Ca4P2HI (R-3m) by HSE06 -> theoretical minimum direct band gap 2.606 eV
trigonal ordered Na0.5Li0.5TaS2 (P-3m1), -1.5% biaxial strain in the (0001) plane by DD-PBE0 -> theoretical minimum direct band gap 2.021 eV
tetragonal SrCu2O2 (I41/amd) by BEEF-vdW -> theoretical minimum direct band gap 1.802 eV; vs measured: band gap 3.2 eV (p-type)
trigonal HfSSe (P3m1), -1.5% biaxial strain in the (0001) plane by HSE06+D3(BJ) -> theoretical minimum direct band gap 2.375 eV
tetragonal AlB3N4 (P-4m2), +3% uniaxial strain along [110] by DD-RSH-CAM -> theoretical minimum direct band gap 5.478 eV
Na2LiOCl (P4/mmm) by LDA -> theoretical minimum direct band gap 3.157 eV
CsLi2TeI (I4mm) by PBEsol -> theoretical minimum direct band gap 2.814 eV
γ-nitrogen (N), at 2 GPa by HSE06+D3 -> theoretical minimum direct band gap 8.942 eV; vs measured: N2 (Pa-3): optical gap 8.5 eV (film, 6 K, VUV absorption)
trigonal In2Al4P3Sb3 (P3m1), -1% biaxial strain in the (11-20) plane by HSE06 -> theoretical minimum direct band gap 0.293 eV, E_strain 2.284 meV atom⁻¹, avg. in-plane stress (+ = tension) -1.380 GPa
orthorhombic BaZn2O3 (Immm) by r2SCAN -> theoretical minimum direct band gap 2.609 eV
rhombohedral SrCaNCl (R-3m) by HSE12s -> theoretical minimum direct band gap 3.212 eV
monoclinic SrPb2O2I2 (C2/m) by r²SCAN+rVV10 -> theoretical minimum direct band gap 2.908 eV
chalcopyrite zinc silicon nitride, +2.4% biaxial strain in the (001) plane by DD-RSH-CAM -> theoretical minimum direct band gap 5.353 eV
w-boron arsenide, -0.5% biaxial strain in the (10-10) plane by DD-r²SCANH -> theoretical minimum direct band gap 2.961 eV; vs measured: unstrained BAs (F-43m): smallest direct gap 4.12 eV (298 K, ellipsometry)
tetragonal zinc cyanamide (I-42d), at 2 GPa by HSE06 -> theoretical minimum direct band gap 5.326 eV
rhombohedral Na2ZnSnCl6 (R3) by LDA -> theoretical minimum direct band gap 3.016 eV
orthorhombic ordered Ga0.75Al0.25P0.75Sb0.25 (Amm2) by HSE06 -> theoretical minimum direct band gap 1.153 eV
Cd2Mg3S2Te3 (R3m), +2% biaxial strain in the (0001) plane, other dimensions held by HISS -> theoretical minimum direct band gap 1.837 eV, E_strain 7.509 meV atom⁻¹, avg. in-plane stress (+ = tension) 1.944 GPa
hexagonal ordered Ge0.5Si0.5C (P-6m2), at 3 GPa by r²SCAN+rVV10 -> theoretical minimum direct band gap 1.768 eV
rhombohedral Cd3SnSeTe3 (R3m) by r2SCAN -> theoretical minimum direct band gap 1.112 eV
SrLu2S2H4 (I4/mmm) by HLE17 -> theoretical minimum direct band gap 2.984 eV
ferroelectric lithium niobate (R3c), +1.2% uniaxial strain along [0001] by QSGW -> theoretical minimum direct band gap 6.308 eV; vs measured: unstrained LiNbO3 (R3c): smallest direct gap 4.12 eV (optical absorption)
orthorhombic silicon disulfide, -0.75% uniaxial strain along [010] by HSE06+D3(BJ) -> theoretical minimum direct band gap 4.247 eV
monoclinic aluminum niobate (P2/c), +1% biaxial strain in the (100) plane by SCAN0 -> theoretical minimum direct band gap 5.881 eV